Computed values

At the PET-OMat-S (machine-learned potential) level, In2PbTe4 (I422) (remark: without LO-TO splitting) shows a top optical phonon of 181 cm⁻¹. At the HSE06+D3 level, CS2 (P42/mnm) (+2.25% biaxial strain parallel to (001), zero out-of-plane strain) (remark: without LO-TO splitting) shows a top optical phonon of 1554 cm⁻¹. Measurements on unstrained CS2 (Cmce) find a highest zone-centre phonon of 1530 cm⁻¹ (ATR infrared). According to MACE-MPA-0 (machine-learned potential), PtRbCsC2 (P3m1) (remark: without LO-TO splitting) has a top optical phonon of 1766 cm⁻¹. According to PBEsol, Be2Cd3Se4Te (Imm2) (remark: without LO-TO splitting) has a top optical phonon of 491 cm⁻¹.